{"compound": "ZnMgO2", "space_group": "Cmmm", "system": "+1.6% (001) biaxial strain, out-of-plane dimension fixed", "method": "DFT-PBE", "⟨d_NN⟩ [Å]": 1.989, "shortest O nearest-neighbour distance [Å]": 1.978, "longest O–neighbour distance in the first coordination sphere [Å]": 2.050}
{"compound": "TaVN2", "space_group": "P3m1", "system": "at 3 GPa", "method": "DFT-PBEsol", "relative volume change [%]": -1.170}
{"compound": "VTiO4", "space_group": "I-4m2", "system": "biaxial ε_∥ = +1.2%, (001) plane", "method": "DFT-PBE", "DOS near E_F (about ±0.2 eV) [states/eV per atom]": 0.555, "spin polarization near E_F [%]": 94.83, "largest local spin magnetic moment μ_spin [Bohr magnetons]": 0.973, "strain energy [meV per atom]": 2.582, "half-trace of the in-plane stress tensor (compression negative) [GPa]": 3.281}
{"compound": "delta3-MoN", "system": "biaxial ε_∥ = -0.8%, (0001) plane", "method": "DFT-PBEsol", "calculated band-gap energy [eV]": 0.00, "experimental value": "unstrained MoN (P63mc): band gap 0 eV (a metal, no gap)"}